DFT results

With GFN1-xTB (tight binding), we obtain for SnSi5Ge6 in P3m1 (+3% biaxial strain in the (0001) plane, other dimensions held) a theoretical electronic band gap of 0.00 eV. Calculations on LiCaP in P$\bar{6}$2m, No. 189 with PET-OMat-S (machine-learned potential) yield a ΔH$_{f}$ of -1.05 eV/atom. Calculations on w-BN in P63mc (+2% biaxial strain in the (10-10) plane) with GFN1-xTB (tight binding) yield an E$_{strained}$ − E$_{unstrained}$ of 14.30 meV per atom and a mean in-plane stress σ$_{∥}$ (positive = tensile) of 18.69 GPa. With PBE, we obtain for Ru$_{2}$BSb in P2$_{1}$, No. 4 a cell volume per atom of 15.3 Å3/atom. With r²SCAN+D3(BJ), we obtain for Ti4Se5Te3 in Pm a theoretical density of 5.487 g/cm3, a mean nearest-neighbor separation of 2.615 Å, an a of 6.198 Å, a b-axis lattice constant of 3.576 Å, a cell length c of 13.24 Å and an angle between the a and c axes of the conventional cell of 91.52 degrees. With PBE, we obtain for TaCo2Ni in Pmm2 a cell volume per atom of 12.6 Å3/atom. Calculations on c-Si with PBE yield a compression modulus of 89 GPa. Experiment gives it a bulk modulus of 98 GPa (cubic diamond, 298 K). With r2SCAN, we obtain for SnGeSi2O8 in Pm (+0.8% uniaxial strain along [001]) a distance from tin to the furthest atom in its first coordination sphere of 2.086 Å and an average transverse strain of -0.268 %. Calculations on TiWVC$_{2}$ in R3m, No. 160 with LDA yield a N(E) within ~0.2 eV of E$_{F}$ of 0.458 states/eV per atom. With PBEsol, we obtain for Sc$_{4}$InN$_{5}$ in C2/m, No. 12 an a of 10.53 Å, a b-axis lattice constant of 3.192 Å, a cell length c of 7.788 Å, a theoretical density of 5.303 g/cm3, a mean nearest-neighbor separation of 2.208 Å and an angle between the a and c axes of the conventional cell of 119.3 degrees. With SCAN, we obtain for In$_{3}$GaO$_{6}$ in R3, No. 146 (-2.4% equibiaxial strain in (0001), other strain components zero) a CBM effective mass of 0.22 mₑ. Calculations on Ta$_{5}$N$_{6}$ in P6$_{3}$/mcm, No. 193 with MACE-MPA-0 (machine-learned potential) yield a cell volume per atom of 11.2 Å3/atom. Experimentally, Ta5N6 (P63/mcm) has a volume of 10.92 Å³/atom (diffraction). Calculations on CSi$_{3}$ in P3m1, No. 156 with GFN1-xTB (tight binding) (remark: without LO-TO splitting) yield a maximum zone-center phonon frequency (no LO-TO splitting) of 667 cm-1. With LDA, we obtain for Nb$_{6}$CN$_{2}$ in P312, No. 149 a N(E) within ~0.4 eV of E$_{F}$ of 0.370 states/eV per atom. Calculations on Ta$_{5}$NbC$_{6}$ in C2/m, No. 12 (+1.6% [100] uniaxial strain, lateral dimensions fixed) with r2SCAN yield a N(E) within ~0.4 eV of E$_{F}$ of 0.310 states/eV per atom, an E$_{strained}$ − E$_{unstrained}$ of 5.181 meV per atom and a tension-positive uniaxial stress of 9.170 GPa. With revPBE, we obtain for V3PdCu3Mg in P4mm (on the lattice of V3PdCu3Zn) a N(E) within ~0.2 eV of E$_{F}$ of 0.617 states/eV per atom. With MACE-MPA-0 (machine-learned potential), we obtain for Hf$_{3}$ZrO$_{8}$ in P1, No. 1 (+1.5% equibiaxial strain in (001), other strain components zero) an E$_{strained}$ − E$_{unstrained}$ of 8.119 meV per atom and a mean in-plane stress σ$_{∥}$ (positive = tensile) of 7.444 GPa. With PET-OMat-S (machine-learned potential), we obtain for WMo$_{3}$Se$_{2}$Te$_{6}$ in P3m1, No. 156 (remark: doubtful: it includes the strain energy of another functional's geometry) a ΔH$_{f}$ of -0.30 eV/atom. With LDA, we obtain for Pb$_{2}$SSe in Amm2, No. 38 a frequency of the lowest Γ-point optical mode (negative values denote imaginary frequencies) of -39.30 cm-1. With PBE, we obtain for MnAs$_{2}$FeO$_{6}$ in R3m, No. 160 a ΔH$_{f}$ of -1.27 eV/atom. Calculations on a two-dimensional crystal of BP with HSE06@PBE yield a theoretical electronic band gap of 1.36 eV. Calculations on HfZrC2 in R-3m (+2.25% shear strain between [1-100] and [11-20]) with PET-OMAD-S (machine-learned potential) yield an E$_{strained}$ − E$_{unstrained}$ of 2.865 meV per atom and a shear stress σ$_{s}$ of 3.321 GPa. Calculations on a two-dimensional crystal of AlIn$_{4}$GaTe$_{6}$ with r²SCAN+D4 (remark: doubtful) yield an electron affinity of 3.79 eV. Calculations on 12R-PbI2 in R-3m with r²SCAN+rVV10 yield a ΔH$_{f}$ of -1.01 eV/atom. Measurements on PbI2 (CdI2 type, P-3m1) find a formation enthalpy of -41.92 kcal/mol (298 K).